{"formula": "Rb2PbCr2O8", "sg": "R-3m", "xc": "r²SCAN", "volume [Å³ per atom]": 16.1}
{"formula": "La2CuGaO6 (lanthanum copper gallium oxide)", "sg": "R-3, rhombohedral", "xc": "r²SCAN", "volume [Å³ per atom]": 11.7}
{"formula": "Ba3Sc2UO9 (barium scandium uranium oxide)", "sg": "P-3m1, trigonal", "xc": "r²SCAN", "volume [Å³ per atom]": 14.9}
{"formula": "B1 O3 Sb1", "sg": "P-1, triclinic", "case": "spin-unpolarized", "xc": "r²SCAN", "volume [Å³ per atom]": 14.2}
{"formula": "LiCu2VSe4 (lithium copper vanadium selenide)", "sg": "Pma2, orthorhombic", "xc": "r²SCAN+rVV10", "volume [Å³ per atom]": 22.2}
{"formula": "Rb2FeCl6 (rubidium iron chloride)", "sg": "Fm-3m, cubic", "xc": "r²SCAN+U+rVV10", "volume [Å³ per atom]": 25.7}
{"formula": "NaYSn intermetallic", "sg": "P63/mmc, hexagonal", "xc": "optB86b-vdW", "volume [Å³ per atom]": 26.4}
{"formula": "Rh2Pt6B (rhodium platinum boride)", "sg": "Fm-3m, cubic", "xc": "r²SCAN", "volume [Å³ per atom]": 14.4}
{"formula": "PbZnF6 (lead zinc fluoride)", "sg": "R-3, rhombohedral", "xc": "r²SCAN", "volume [Å³ per atom]": 13.8, "observed": "volume = 13.86 Å³/atom (diffraction)"}
{"formula": "MgMn4Se5", "sg": "P63/mmc", "xc": "r²SCAN+rVV10", "volume [Å³ per atom]": 19.7}
{"formula": "K2 Si1 Te4 Zn1", "sg": "C222, orthorhombic", "xc": "r²SCAN", "volume [Å³ per atom]": 32.4}
{"formula": "UNpMoB6 (uranium neptunium molybdenum boride)", "sg": "Pbam, orthorhombic", "xc": "r²SCAN", "volume [Å³ per atom]": 10.9}
{"formula": "F2 Hg6 S3", "sg": "Fmm2, orthorhombic", "xc": "r²SCAN+D4", "volume [Å³ per atom]": 23.0}
{"formula": "KAuH3 (potassium gold hydride)", "sg": "I4/mmm, tetragonal", "xc": "r²SCAN", "volume [Å³ per atom]": 14.4}
{"formula": "BeCr2O4 (beryllium chromium oxide)", "sg": "Fd-3m, cubic", "xc": "r²SCAN+U", "volume [Å³ per atom]": 8.9}
{"formula": "Ag4MoO4 (silver molybdenum oxide)", "sg": "F-43m, cubic", "xc": "r²SCAN", "volume [Å³ per atom]": 19.6}